CdSiAsP in I212121 was studied in r²SCAN, where its calculated minimum direct band gap equals 1.49 eV.
Y6CoTe5 in C2/m was studied in HSE06, where its calculated VBM–CBM gap equals 0.05 eV.
Ca₃Ni₆PdB₂ (calcium nickel palladium boride) in R-3m was studied in r²SCAN, where its G equals 56.4 GPa, its elastic modulus equals 145 GPa, its Poisson ratio equals 0.29, its mass density equals 6.09 g cm⁻³, its B equals 114 GPa and its universal elastic anisotropy index equals 0.23.
SrZnCr(PO₄)₂ in P-1 was studied in r2SCAN+U, where its C44 equals 58.2 GPa, its C55 equals 43.2 GPa, its C66 equals 50.5 GPa, its C14 equals 14.0 GPa, its C15 equals 27.8 GPa and its C16 equals 10.1 GPa.
Ca₂Au₁₅Bi₂ intermetallic in R-3m was studied in r²SCAN, where its electric field gradient (EFG) V_zz at calcium nuclei equals 2.02 ×10²¹ V/m², its EFG asymmetry parameter η at the Ca site equals 0.00, its modulus of the calcium nuclear quadrupole coupling e²Qq/h equals 1.99 MHz, its highest ν_NQR(Ca) equals 0.426 MHz, its electric field gradient (EFG) V_zz at bismuth nuclei equals -14.9 ×10²¹ V/m² and its EFG asymmetry parameter η at the Bi site equals 0.00.
C₅H₉N₂O₈Sm in C222₁ was studied in r2SCAN+rVV10, where its per-atom electron population of the occupied N(2p) states equals 4.1, its N 2p-band center vs. VBM (occupied states) equals -5.23 eV, its per-atom electron population of the occupied H(1s) states equals 0.7, its H 1s-band center vs. VBM (occupied states) equals -5.88 eV, its per-atom electron population of the occupied Sm(5d) states equals 1.2 and its Sm 5d-band center vs. VBM (occupied states) equals -3.75 eV.
Within r²SCAN, Y₃Pd₃Zn intermetallic in Cmcm is found to have a ħω_p (intraband, unscreened) of 3.17 eV, a lowest of the three principal unscreened plasma energies of 2.11 eV, a lowest plasmon energy of 12.16 eV, a plasmonic figure of merit −ε′/ε″ at 633 nm of 0.52, a solar absorptance of an opaque sample of 38 % and a visible light transmission (VLT) through a 10 nm film of 38 %.
Na₂MnHfTe₄ (sodium manganese hafnium telluride) in P2/m was studied in r2SCAN+rVV10, where its enthalpy of formation equals -0.94 eV/atom.
Within r2SCAN+U, La₃NiAl₂O₉ (lanthanum nickel aluminum oxide) in P-3m1 is found to have an average Bader charge of La of 2.16 e, an average Bader charge of Ni of 1.45 e, an average Bader charge of Al of 2.59 e and an average Bader charge of O of -1.46 e.
Within r²SCAN, Ca(IO3)2·H2O in P21/c is found to have an incompressibility of 35 GPa.
Within r²SCAN, AgPdSe₃ (silver palladium selenide) in C2/m is found to have a ρλ product along the least favorable axis of 111 ×10⁻¹⁶ Ω m².
Within r²SCAN, Er2Ni12As7 in P-6 is found to have a cell volume per atom of 13.4 A^3/atom. As measured, it has a volume of 13.69 Å³/atom (diffraction).
Cu2GaAl2 in Pmmn was studied in r²SCAN, where its ρλ product along the least favorable axis equals 23.8 ×10⁻¹⁶ Ω m².
Within r²SCAN, Y₃Ni₂PdAl₃ intermetallic in P-62m is found to have an electric field gradient (EFG) V_zz at yttrium nuclei of -2.34 ×10²¹ V/m², an EFG asymmetry parameter η at the Y site of 0.75, an electric field gradient (EFG) V_zz at nickel nuclei of 7.24 ×10²¹ V/m², an EFG asymmetry parameter η at the Ni site of 0.00, a modulus of the nickel nuclear quadrupole coupling e²Qq/h of 28.4 MHz and a highest ν_NQR(Ni) of 14.2 MHz.
Within r2SCAN+rVV10, La₄Bi₂SbSe in P2/m is found to have an Im ε_inter at ħω = 0.5 eV of 0.92, an Im ε_inter at ħω = 0.75 eV of 0.56, an Im ε_inter at ħω = 1 eV of 0.64, an Im ε_inter at ħω = 1.25 eV of 3.0, an Im ε_inter at ħω = 1.5 eV of 6.3 and an Im ε_inter at ħω = 2 eV of 8.6.
RbGdW₂O₈ (rubidium gadolinium tungsten oxide) in C2/c was studied in r2SCAN shifted to the HSE06 gap, where its refractive index at 589 nm at 61° to the c axis equals 2.08, its principal refractive index at 589 nm (21° from a) equals 2.13 and its refractive index along the b axis at 589 nm equals 2.14.
Within r²SCAN, AgBi₂IrO₈ (silver bismuth iridium oxide) in Cmmm is found to have a C55 of 52.3 GPa and a C66 of 24.6 GPa.
Within r²SCAN, ScCu5Al2 in P4/mmm is found to have a width of the hyperbolic region of 0.00 eV and an average imaginary part of the interband relative permittivity (800–2500 nm) of 43.
Within r2SCAN+rVV10, RbTlPdBr₄ (rubidium thallium palladium bromide) in Pmmm is found to have an enthalpy of formation of -1.02 eV/atom.
Within r²SCAN, CeTh₃N₄ (cerium thorium nitride) in Cmmm is found to have a plasma frequency ω_p of 4.21 eV, an rms Fermi velocity ⟨v_F²⟩^(1/2) of 4.87 ×10⁵ m/s, a ρλ of 15.4 ×10⁻¹⁶ Ω m², a minimum plasma frequency of 4.09 eV, a largest principal value of ω_p of 4.29 eV and an electrical resistivity times electron mean free path (ρ·λ) for transport along the best axis of 14.7 ×10⁻¹⁶ Ω m².
Within r2SCAN+rVV10, Nb₃Te₂Se₄ in P3m1 is found to have a d_NN(Nb–Se) of 2.62 Å and a d_NN(Nb–Te) of 2.78 Å.
Within r²SCAN, LaYSc₂S₄ (lanthanum yttrium scandium sulfide) in P2/m is found to have a visible light transmission (VLT) through a 10 nm film of 76 %, a width of the hyperbolic region of 0.00 eV and an average imaginary part of the interband relative permittivity (800–2500 nm) of 6.7.
Within r²SCAN, Hf₂Ni₃As₃ (hafnium nickel arsenide) in Pnma is found to have an average Bader charge of Hf of 1.75 e, an average Bader charge of Ni of -0.13 e and an average Bader charge of As of -1.03 e.
AgMn₄Se₈ (silver manganese selenide) in F-43m was studied in r²SCAN, where its cell volume per atom equals 22.4 A^3/atom.